Computed values

| formula | space group | case | functional | remark | result | experiment |
|---|---|---|---|---|---|---|
| NaCl-type AlN with 4.17% Ca and 2.08% Ta substitution on the cation sublattice | - | fully relaxed, single Al45Ca2TaN48 SQS | r2SCAN+rVV10 | not checked against measurements | a-axis lattice parameter 4.087 angstrom | - |
| planar-constrained hexagonal h-ZnO with 33.3% of the cations replaced by Sr | - | fully relaxed, single Zn32Sr16O48 SQS | PBEsol | not checked against measurements | a-axis lattice parameter 3.629 angstrom; c lattice parameter 4.896 angstrom | - |
| zinc-blende-type GaN alloyed with Sr and Ti at cation fractions of 12.5% and 12.5%, respectively | - | fully relaxed, single Ga36Sr6Ti6N48 SQS | r2SCAN | not checked against measurements | a-axis lattice parameter 4.638 angstrom | - |
| TiO2 (anatase, 8 f.u. cell, 1 Sn in place of Ti) | - | (001) film at +2% biaxial strain, space group P2, the ideal anatase cell's axes a ≤ b | r2SCAN+rVV10 | not checked against measurements | cell length a 3.868 angstrom; cell parameter along the b axis 3.868 angstrom; unit cell parameter c 9.449 angstrom; volume per f.u. 35.35 Å3; maximum lattice angle deviation from 90° 0.1 degrees | - |
| planar-constrained hexagonal h-GaN with 4.17% of the cations replaced by Er | - | fully relaxed, single Ga46Er2N48 SQS | LDA | not checked against measurements | a-axis lattice parameter 3.308 angstrom; c lattice parameter 4.663 angstrom | - |
| Zn and Si co-doped wurtzite Al0.75Sc0.25N (4.17% and 4.17% of cation sites, respectively) | - | fully relaxed, single Al32Sc12Si2Zn2N48 SQS | PBEsol | not checked against measurements | a-axis lattice parameter 3.223 angstrom; c lattice parameter 4.998 angstrom | - |
| perovskite KTaO3 | - | (001) film at -1% biaxial strain, space group P4mm, pseudocubic axes a ≤ b | LDA | not checked against measurements | cell length a 3.918 angstrom; cell parameter along the b axis 3.918 angstrom; unit cell parameter c 3.973 angstrom; volume per f.u. 60.98 Å3; average bond angle at anions shared by neighboring octahedra 178.8 degrees | - |
| perovskite-type SrTiO3 in which hafnium replaces 7 of the titanium atoms in 8 formula units | - | single SQS, zero stress, space group P-1, pseudocubic axes a ≤ b ≤ c | PBEsol | not checked against measurements | cell length a 4.045 angstrom; cell parameter along the b axis 4.051 angstrom; unit cell parameter c 4.054 angstrom; volume per f.u. 66.43 Å3; average bond angle at anions shared by neighboring octahedra 157.9 degrees; maximum lattice angle deviation from 90° 0.3 degrees | - |
| B3-type GaN with Dy at 8.33% cation-site occupancy | - | fully relaxed, single Ga44Dy4N48 SQS | r2SCAN+rVV10 | not checked against measurements | a-axis lattice parameter 4.552 angstrom | - |
| Cu3Au-type PtCu3 | - | - | PBEsol | - | a-axis length 3.6669 angstrom | a = 3.68 Å (cP4) |
| TiO2:Ta (anatase, 4 Ta in place of Ti plus 1 vacant Ti site per 16 f.u.) | - | stress-free C2 structure, lowest-energy arrangement identified, parent anatase axes, a ≤ b | PBEsol | not checked against measurements | cell length a 3.831 angstrom; cell parameter along the b axis 3.831 angstrom; unit cell parameter c 9.493 angstrom; volume per f.u. 34.83 Å3; maximum lattice angle deviation from 90° 0.1 degrees | - |
| L12 ScIr3 | - | - | r2SCAN | - | a-axis length 3.9187 angstrom | - |
| zinc-blende-type AlN alloyed with Zn and Si at cation fractions of 4.17% and 4.17%, respectively | - | fully relaxed, single Al44Zn2Si2N48 SQS | PBEsol | not checked against measurements | a-axis lattice parameter 4.375 angstrom | - |
| Ca2Rh5B4 | Fmmm | lattice parameters a < b < c | r2SCAN | - | a-axis length 5.470 angstrom; unit-cell edge length b 9.774 angstrom; unit-cell parameter c 11.199 angstrom | a = 5.46, b = 9.727, c = 11.22 Å (diffraction, on the paper's own axes) |
| perovskite-structured SrZrO3 | - | film orientation (001), biaxial strain +3%, space group Pnma (No. 62), pseudocubic frame with a ≤ b | PBEsol | not checked against measurements | cell length a 4.212 angstrom; cell parameter along the b axis 4.212 angstrom; unit cell parameter c 4.014 angstrom; volume per f.u. 71.22 Å3; average bond angle at anions shared by neighboring octahedra 156.3 degrees | - |
| layered hexagonal (held flat) AlN with Y on 8.33% of the cation sites | - | stress-free, one quasi-random Al44Y4N48 cell | r2SCAN+rVV10 | not checked against measurements | a-axis lattice parameter 3.349 angstrom; c lattice parameter 4.240 angstrom | - |
| the 180° domain wall on (11-20) in wurtzite Al0.750Sc0.250N | - | the armchair inversion boundary, one random arrangement of 240 sites | r2SCAN+rVV10 | - | single-domain lattice parameter a 3.217 angstrom; c_single-domain 5.016 angstrom | - |
| Mg and Ta co-doped wurtzite AlN (25% and 12.5% of cation sites, respectively) | - | film orientation (0001), +1% biaxial strain, Al30Mg12Ta6N48 simulation cell, one quasi-random structure | r2SCAN+rVV10 | not checked against measurements | a-axis lattice parameter 3.250 angstrom; c lattice parameter 4.999 angstrom | - |
| o-Hf0.75Zr0.25O2 (Pca2₁, polar) with 4.69% of O sites vacant and uncompensated | - | fully relaxed, single Hf24Zr8O61 SQS | HSE06 | not checked against measurements | a-axis lattice parameter 5.244 angstrom; unit-cell edge b 5.037 angstrom; c lattice parameter 5.051 angstrom | - |
| Ruddlesden-Popper form of Sr4Ti3O10 | - | (001) film clamped to the lattice of SrMoO3, space group Aea2, the ideal Ruddlesden-Popper cell's axes a ≤ b | r2SCAN+rVV10 | not checked against measurements; its symmetry isn't settled | cell length a 3.961 angstrom; cell parameter along the b axis 3.961 angstrom; unit cell parameter c 27.766 angstrom; volume per f.u. 217.82 Å3; average bond angle at anions shared by neighboring octahedra 175.0 degrees | - |
| polar orthorhombic (Pca21) ZrO2 with Ti on 6.25% of the cation sites | - | (111) film at -3% biaxial strain, one quasi-random Zr30Ti2O64 cell | LDA | not checked against measurements | a-axis lattice parameter 5.133 angstrom; unit-cell edge b 4.943 angstrom; c lattice parameter 4.962 angstrom | - |
| polar orthorhombic (Pca21) HfO2 with Al on 12.5% of the cation sites and compensating vacancies on 3.12% of the O sites, with the dopants filling adjacent cation planes in turn, normal to the polar phase's b axis | - | σ = 0, Hf28Al4O62 supercell | PBEsol | not checked against measurements | a-axis lattice parameter 5.210 angstrom; unit-cell edge b 4.962 angstrom; c lattice parameter 5.035 angstrom | - |
| Ni3Sn2 | Pnma | axes b < a < c | r2SCAN | - | a-axis length 7.092 angstrom; unit-cell edge length b 5.160 angstrom; unit-cell parameter c 8.117 angstrom | a = 7.121, b = 5.193, c = 8.145 Å (powder XRD, on the paper's own axes) |
| BeO (wurtzite), Mg content 8.33% of cation sites | - | fully relaxed, single Be44Mg4O48 SQS | HSE06 | not checked against measurements | a-axis lattice parameter 2.739 angstrom; c lattice parameter 4.407 angstrom | - |